DFT results

| Compound | Symmetry | Case | Theory | Remark | Result | experiment |
|---|---|---|---|---|---|---|
| Pb2SnS3 | Pmmn | (001)-plane biaxial strain: +0.5% | DFT-HSE06 | - | lattice constant a 4.203 Å; length of lattice vector b 12.60 Å; lattice constant c 6.119 Å; density 6.452 g/cm3; mean nearest-neighbour (NN) spacing 2.709 Å; shortest Pb–X distance (X in the first shell) 2.775 Å | - |
| TiCr2AlC2 | P63/mmc | - | DFT-r2SCAN | - | lattice constant a 2.964 Å; lattice constant c 17.78 Å; density 4.979 g/cm3; mean nearest-neighbour (NN) spacing 2.132 Å | a = 2.926, c = 17.867 Å (295 K, powder X-ray diffraction), density = 5.04 g/cm³ (ceramic) |
| Mn5Fe3 | Cmmm | - | DFT-PBEsol | doubtful | lattice constant a 6.874 Å; lattice constant c 3.435 Å; mean nearest-neighbour (NN) spacing 2.421 Å | - |
| As2Te5 | C2/m | - | r2SCAN+D3(BJ) | - | lattice constant a 14.02 Å; length of lattice vector b 4.010 Å; lattice constant c 9.470 Å; density 5.927 g/cm3; mean nearest-neighbour (NN) spacing 2.720 Å; interaxial angle β in the conventional cell 124.0 ° | - |
| Ca2ZnSn | Fm-3m | - | DFT-PBEsol | - | lattice constant a 7.428 Å; density 4.282 g/cm3; mean nearest-neighbour (NN) spacing 3.217 Å | - |
| HgB2C8N8 | P-3m1 | under 1.5 GPa pressure | HSE06+D3 | - | lattice constant a 7.676 Å; lattice constant c 5.803 Å; density 2.414 g/cm3; mean nearest-neighbour (NN) spacing 1.256 Å; shortest C–X distance (X in the first shell) 1.148 Å; longest C bond length in the first coordination shell 1.151 Å | HgB2C8N8 (P-3m1) at ambient pressure: a = 7.817, c = 6.017 Å |
| CaNiAl3O7 | Cmme | - | PBE+U | - | lattice constant a 9.164 Å; length of lattice vector b 13.54 Å; lattice constant c 4.868 Å | - |
| TaS2 | Fmm2 | - | r2SCAN+D3(BJ) | - | lattice constant a 3.327 Å; length of lattice vector b 12.37 Å; lattice constant c 5.735 Å; density 6.899 g/cm3; mean nearest-neighbour (NN) spacing 2.463 Å | TaS2 (phase not stated): density = 6.86 g/cm³ |